Calculated properties

crystal; space group; system; functional; remark; result; experiment
B3P2As; I-4m2; uniaxial strain ε = -0.5% along [100]; r2SCAN meta-GGA; -; lowest q = 0 optical phonon frequency ν_opt (minus sign if imaginary) 220.7 cm^-1; -
CsBa2; P63/mmc; -; DFT (PBE); -; electronic density of states near the Fermi level (within about 0.4 eV) 1.508 states/eV per atom; -
GaAlAsSb; R3m; applied [0001]–[1-100] shear of +2.25%; PET-OMat-S+D3(BJ) (machine-learned potential); -; lowest q = 0 optical phonon frequency ν_opt (minus sign if imaginary) 46.40 cm^-1; -
ordered Zr0.25Ti0.75Se2; P-4m2; biaxial ε∥ = +2%, (100) plane; DFT (PBEsol); -; "electronic density of states near the Fermi level (within about 0.4 eV) 0.411 states/eV per atom; strain-induced change in total energy 6.034 meV/atom; mean in-plane stress σ∥ (positive = tensile) 2.115 GPa"; -
InGaN2; P3m1; -; DFT (PBE); -; lowest q = 0 optical phonon frequency ν_opt (minus sign if imaginary) 105.5 cm^-1; -
BaSrP4O12; P2/m; applied [100]–[010] shear of +0.75%; optB88-vdW; -; "strain-induced change in total energy 0.239 meV/atom; shear component of the stress tensor 0.874 GPa"; -
ordered Sn0.25Si0.75O2; C2/m; biaxial ε∥ = +2%, (010) plane; HSE06@PBE; -; calculated Eg^dir 5.143 eV; -
SnSi3CGe3; Cm; +1.5% uniaxial strain along [010]; GFN1-xTB (tight binding); -; "strain-induced change in total energy 1.214 meV/atom; stress along the uniaxial loading direction (positive for tension) 1.412 GPa"; -
TaWS3Se; P3m1; -; optB88-vdW; -; electronic density of states near the Fermi level (within about 0.2 eV) 0.411 states/eV per atom; -
φ-AgIn2; -; biaxial ε∥ = +1.2%, (100) plane; DFT (PBE); doubtful; strain-induced change in total energy 1.695 meV/atom; -
Eu2CdZn; P4/mmm; -; RPBE; -; calculated band gap 0.00 eV; -
W2NbC3; Immm; -; DFT (PBE); -; calculated band gap 0.00 eV; -
HfV3Si4; Pmm2; biaxial ε∥ = +1%, (100) plane; DFT (PBE); -; "unit-cell parameter a 3.102 Å; b-axis length 7.949 Å; unit cell dimension c 4.692 Å; crystallographic density Dx 6.369 g/cm^3; mean NN distance 2.557 Å; distance from vanadium to the closest atom in its first coordination shell 2.505 Å"; -
La3ReO8; Cmcm; -0.5% uniaxial strain along [100]; MACE-MPA-0+D3(BJ) (machine-learned potential); -; "strain-induced change in total energy 0.114 meV/atom; stress along the uniaxial loading direction (positive for tension) -0.519 GPa"; -
PdRuCo8; P2/m; biaxial ε∥ = -3%, (010) plane; MACE-MPA-0 (machine-learned potential); -; "strain-induced change in total energy 26.63 meV/atom; mean in-plane stress σ∥ (positive = tensile) -12.51 GPa"; -
Ba2CaWS6; I4/m; biaxial ε∥ = -1%, (001) plane; DFT (PBEsol); -; "unit-cell parameter a 6.809 Å; unit cell dimension c 10.32 Å; crystallographic density Dx 4.796 g/cm^3; mean NN distance 2.546 Å; distance from sulfur to the closest atom in its first coordination shell 2.347 Å; longest S bond length in the first coordination shell 2.416 Å"; -
Cs2FBr; R-3m; on the lattice of Cs2FCl; HSE06@PBE; -; calculated band gap 5.69 eV; -
LaBiAl2O6; R32; -; r2SCAN meta-GGA; -; conduction-band effective mass 0.32 mₑ; -
LaLuAl2O6; R32; lattice fixed to that of LaScAl2O6; DFT (PBE); -; calculated Eg^dir 4.929 eV; -
MnFePtNi; Pmmm; -; SevenNet-l3i5 (machine-learned potential); -; B0 157 GPa; -
Cu2Bi2Cr2O9; P21/c; -; r2SCAN meta-GGA; -; magnetic moment per atom 0.00 μB per atom; -
Cs4MnNi3F12; R-3m; -; HSE03; -; magnetic moment per atom 0.55 μB per atom; -
HfTiSiGeO8; Imm2; lattice fixed to that of HfSnSiGeO8; DFT (PBEsol); -; "mean NN distance 1.885 Å; average distance from the Ti site to its 6 nearest neighbors 1.987 Å"; -
ZrWGe; P3m1; -; DFT (PBE); -; "direction-averaged ρλ 17.71 10⁻¹⁶ Ω m²; resistivity–mean free path product in the basal plane 15.28 10⁻¹⁶ Ω m²; ρ0 × λ (∥ c) 26.00 10⁻¹⁶ Ω m²; ν_VRH 0.389; longitudinal wave speed cL in a polycrystal 4.305 km s⁻¹; transverse elastic wave velocity in the polycrystal 1.839 km s⁻¹"; -
YPd3N2I2; Cc; -3% biaxial strain in the (001) plane; DFT (PBE); -; "unit-cell parameter a 10.77 Å; b-axis length 11.21 Å; unit cell dimension c 6.018 Å; crystallographic density Dx 6.411 g/cm^3; mean NN distance 2.198 Å; distance from yttrium to the closest atom in its first coordination shell 2.236 Å"; -
matlockite-type CaFCl; -; -; PET-OMat-S (machine-learned potential); -; "G_VRH 23.67 GPa; Young's modulus E in the Hill approximation 61.17 GPa; elastic tensor component C11 95.67 GPa; elastic tensor component C12 32.00 GPa; elastic tensor component C13 39.55 GPa; elastic tensor component C33 49.69 GPa"; -
NiCuAl; Imm2; -; DFT (PBE); -; volume 12.2 A^3/atom; -
Mg2CdV2O8; P21/c; -; r2SCAN meta-GGA; -; calculated band gap on the k-point mesh, which may exceed the true gap (0 if below 0.1 eV) 3.52 eV; -
MnO2; P42nm; -; DFT (PBE); -; largest atomic spin magnetic moment 2.511 Bohr magnetons; MnO2 (P42/mnm): ordered moment 2.34 μB (for Mn)
TiAl; P3m1; -; PET-OMAD-S (machine-learned potential); -; volume 16.4 A^3/atom; -
SnHfO3; R-3; biaxial ε∥ = -1.5%, (0001) plane; r2SCAN+rVV10; -; calculated Eg^dir 3.427 eV; -
Y3Sc2BN6; Cm; -; DFT (PBEsol); doubtful; hole effective mass (harmonic mean over directions) 0.575 mₑ; -